Nb5Te2 (space group No. 139) by r2SCAN+D3(BJ) -> cell volume per atom 20.8 Å³/atom
Li4CdN2 (space group No. 12), -1.2% biaxial strain in the (0001) plane by r²SCAN -> directionally averaged hole effective mass (harmonic mean) 1.213 m_e, optical transition energy (median) 3.922 eV, E_strain 2.153 meV per atom, ⟨σ∥⟩ (tension positive) -1.982 GPa
Au2SnSb2 (space group No. 166), -3% biaxial strain in the (0001) plane by r²SCAN -> cell volume per atom 23.9 Å³/atom
GeBr4 (space group I-42m), at 6 GPa by r2SCAN+D3(BJ)-ATM -> cell volume per atom 25.7 Å³/atom; vs experiment: GeBr4 (P21/c) at ambient pressure: volume 34.68 Å³/atom (93 K, diffraction)
Zr3Se2Te4 (space group No. 164), -2.25% biaxial strain in the (0001) plane by r2SCAN+D3(BJ) -> cell volume per atom 28.0 Å³/atom
CaLaYCu6 (space group P6/mmm) by PBEsol -> density of states N(E) averaged over approximately EF ± 0.4 eV 0.607 states/eV per atom
Mn3Fe4Co (space group No. 10) by PBEsol -> smallest first-neighbour distance of cobalt 2.397 Å, first-shell Co bond distance (max.) 2.434 Å
Li6UO6 (space group R-3m), +3% biaxial strain in the (0001) plane, other dimensions held by PET-MAD-S 1.6 (machine-learned potential) -> E_strain 12.27 meV per atom, ⟨σ∥⟩ (tension positive) 5.429 GPa